Task: estimate the r²SCAN result for intermetallic VWIrNi (Pmmm, orthorhombic).
Answer: λ 0.362 and electronic MFP λ_e (T = 300 K) 8.302 nm

Q: What does PBE0 give for the cadmium zinc telluride CdZnTe2 (Pmc2_1, orthorhombic) ([100], [001] shear strain component = +3%)?
A: The calculated bandgap energy is 2.44 eV.

Q: What does HSE06 give for intermetallic TiZn (P4/nmm, tetragonal) (remark: without LO-TO splitting)?
A: The highest Γ-point phonon frequency is 266 cm^-1.

Q: What does HSEsol give for Y8Si5C (I-4) (-1.2% biaxial strain in the (001) plane)?
A: The calculated bandgap energy is 0.00 eV.

Task: estimate the r2SCAN+SOC result for intermetallic Hf2WAl3 (R-3m, rhombohedral) (+3% [0001] uniaxial strain, lateral dimensions fixed).
Answer: mean density of states in a window of roughly ±0.2 eV centred on E_F 0.584 states/eV per atom, energy relative to the unstrained structure 13.36 meV per atom and uniaxial normal stress (compression negative) 7.963 GPa

Task: estimate the r²SCAN result for quaternary Heusler CoFeCrGe (F-43m, cubic).
Answer: unit cell dimension a 5.674 Å, ρ 8.706 g/cm3 and average nearest-neighbour interatomic distance 2.457 Å
As measured, CoFeCrGe (F-43m) has a = 5.77 Å (295 K, X-ray diffraction).

Q: What does r²SCAN give for Ca2Cu4SeS3 (Cm)?
A: The harmonic mean of the directional hole effective masses is 0.450 mₑ, the max. Γ phonon freq. (computed cell) is 298.5 cm^-1 and the enthalpy of mixing ΔH_mix from the P-3m1 end members CaCu2S2 and CaCu2Se2 is 5.175 meV per atom.

Task: estimate the PBEsol+SOC result for GdIr2Ga2 (I4/mmm) (+2% uniaxial strain along [001]).
Answer: mean density of states in a window of roughly ±0.2 eV centred on E_F 0.600 states/eV per atom, highest spin magnetic moment among all atomic sites 6.760 μ_B and max. abs. orbital moment on a single atom 0.044 μ_B

Task: estimate the HSE06 result for the titanium zirconium tantalum silicide TiZrTa2Si2 (I4mm, tetragonal).
Answer: min. optical phonon freq. at Γ (imag. as negative) 134.8 cm^-1

Q: What does SG4 give for the hafnium titanium silicide HfTiSi2 (Amm2, orthorhombic)?
A: The cell volume per atom is 15.7 Å³/atom.

Q: What does MACE-MPA-0 (machine-learned potential) give for Mo3TiSi2C6 (P3m1, trigonal) (+1.5% uniaxial deformation along [0001])?
A: The min. optical phonon freq. at Γ (imag. as negative) is -117.8 cm^-1.

Task: estimate the r²SCAN result for Tl4GeBi2S (I-42m, tetragonal).
Answer: calculated bandgap energy 0.00 eV